| compound | symmetry | system | method | remark | result | expt. |
|---|---|---|---|---|---|---|
| Ni2MnFe | Pmma | superlattice, 2/2 stacking | MEAM (force field) | not the ground state | atomic volume 11.6 Å^3/atom | - |
| Pb2Hg2S3Se | R3m | - | r2SCAN+rVV10 | doubtful: it includes the strain energy of another functional's geometry | E_form -0.39 eV per atom | - |
| ZrTiMn4 | F-43m | - | GGA-PBEsol | - | length of lattice vector a 6.793 angstrom; density ρ 7.603 g/cm3; mean nearest-neighbour distance 2.534 angstrom; average bond length from Mn to its 6 closest atoms 2.402 angstrom | - |
| hexagonal yttrium disilicide | - | - | HSE12s | - | atomic volume 19.0 Å^3/atom | volume 17.71 Å³/atom (diffraction) |
| Ag8InSbBi2 | P-4m2 | 2 + 2 superlattice | GGA-PBEsol | - | E_form 0.04 eV per atom | - |
| Ti3GeN | Cmcm | - | r²SCAN | - | E_form -1.27 eV per atom | - |
| Po2Bi2S | - | two-dimensional crystal, parallel-stacked bilayer, Po on top of Po | r2SCAN+D4 | - | interlayer binding energy of the bilayer 0.174 J/m^2 | - |
| Tl2K2SeS | Pmc2_1 | superlattice, 1/1 stacking | DFT-LDA | - | calculated Eg 1.06 eV | - |
| Ta4V2FeRu | P4/mmm | 1 + 1 superlattice | r²SCAN | - | E_form -0.20 eV per atom | - |
| TiCo2AsP | P-3m1 | superlattice, 2/2 stacking | r²SCAN | - | E_form -0.62 eV per atom | - |
| ScTlCu2O4 | P-3m1 | superlattice, 1/1 stacking | GGA-PBEsol | - | E_form -1.50 eV per atom | - |
| AcHClI | R3m | - | r2SCAN+rVV10 | - | calculated Eg 4.34 eV | - |
| Pb3SnSe2Te2 | Cm | - | GGA-PBEsol | doubtful: the gap is so narrow that the bands may be inverted | electron effective mass m* 0.10 m₀ | - |
| Sc4AuCuAgCd | R3m | superlattice, 1/1 stacking | HSE | - | calculated Eg 0.00 eV | - |
| TaNbTe4 | P3m1 | superlattice, 2/2 stacking | r2SCAN+D3(BJ) | - | near-Fermi-level density of states (DOS, window half-width ≈ 0.4 eV) 0.722 states/eV per atom | - |
| CsRbZn2P2 | P-3m1 | - | PET-OMat-S (machine-learned potential) | - | second-order elastic constant C44 11.33 GPa; Voigt-Reuss-Hill Poisson ratio ν_VRH 0.239; longitudinal wave velocity of the polycrystalline aggregate 3.898 km s⁻¹; transverse elastic wave velocity in the polycrystal 2.283 km s⁻¹; elastic Debye temperature θD 247.9 K | - |